CrNbSi (space group P-62m, no. 189), +1.6% uniaxial strain parallel to [11-20] / PBE / calculated band gap 0.00 eV
triphylite (FeLiO4P) / HSE06 (remark: not the ground state) / calculated band gap 4.15 eV
CGeMoSn (space group P3m1, no. 156) / PBE / calculated band gap 0.00 eV
Bi2S3, 2D slab / HSE06@PBE / calculated band gap 1.69 eV
CdSe2Sn (space group P-6m2, no. 187) / PBEsol / calculated band gap 0.00 eV
MgP2Ru (space group R3m, no. 160) / revPBE / calculated band gap 0.00 eV
CdTe2Zn (space group R3m, no. 160) / r2SCAN / calculated band gap 1.25 eV
SiTi (space group I-4m2, no. 119), keeping the SiGa lattice / LDA / calculated band gap 0.00 eV; vs experimental value: unstrained SiTi (Pnma): band gap = 0 eV (metallic, no gap)
AlCaF6Li (space group P-31c, no. 163) / vdW-DF / calculated band gap 7.60 eV; vs experimental value: band gap = 12.65 eV (Li2ZrF6 type)
Ba2LaO6Ta (space group C2/m, no. 12) / HSE06@PBE / calculated band gap 5.36 eV
P4Ta3V (space group Pmm2, no. 25), keeping the VMo3P4 lattice / r2SCAN / calculated band gap 0.00 eV
AlPO4 (space group P3121), on the lattice of FePO4 / LDA / calculated band gap 5.08 eV; vs experimental value: unstrained AlPO4 (phase not stated): optical gap = 8.1 eV
Mo2S3Se (space group P-3m1, no. 164) / PBE / calculated band gap 0.31 eV; vs experimental value: Mo2S3Se (alloy, P63/mmc): optical gap = 1.79 eV (1 layer, photoluminescence)
MoP3TaW (space group Amm2, no. 38), +2.4% uniaxial strain parallel to [100] / r2SCAN+rVV10+SOC / calculated band gap 0.00 eV
Bi2GeSb2Te7 (space group P3m1, no. 156) / HSE06@PBE (remark: doubtful: the step to a band edge, which was taken from another method's bands, may not hold here) / calculated band gap 0.45 eV
F2Pb (space group Fm-3m, no. 225), +3% equibiaxial strain in (111) / HSE06@PBE / calculated band gap 5.68 eV; vs experimental value: unstrained F2Pb (Fm-3m): band gap = 5.84 eV (298 K, reflectance)
B1 MgS / LDA / calculated band gap 2.56 eV
NiSi2Ti (space group P4/mmm, no. 123), -1% equibiaxial strain in (001) / PBEsol / calculated band gap 0.00 eV
orthorhombic SeSn (space group Pnma, no. 62), sheared by +2.4% between the [001] and [100] axes / HSE06@PBE (remark: doubtful: the step to a band edge, which was taken from another method's bands, may not hold here) / calculated band gap 1.24 eV; vs experimental value: unstrained SeSn (B29, Pnma): band gap = 0.88 eV
AlInN2 (space group Cm, no. 8), +0.75% equibiaxial strain in (001) / PBEsol / calculated band gap 1.19 eV; vs experimental value: Al0.5In0.5N (alloy, wurtzite, P63mc): optical gap = 2.56 eV (film, sputtered on sapphire, degenerate n-type 10^20-10^21 cm-3, Burstein-Moss shifted)
CN4Ti5 (space group Immm, no. 71), -0.8% uniaxial strain parallel to [001] / PBE / calculated band gap 0.00 eV
O5Pb2W (space group C2/m, no. 12) / HSE06@PBE / calculated band gap 4.03 eV; vs experimental value: optical gap = 3.9 eV (at an unstated temperature, by ultraviolet and visible reflectance, on a powder)
AlO6Sc2Y (space group R3, no. 146), keeping the Sc2InAlO6 lattice / RPBE / calculated band gap 4.42 eV
BiI6Na2Rb (space group Fm-3m, no. 225) / PBE0 / calculated band gap 3.95 eV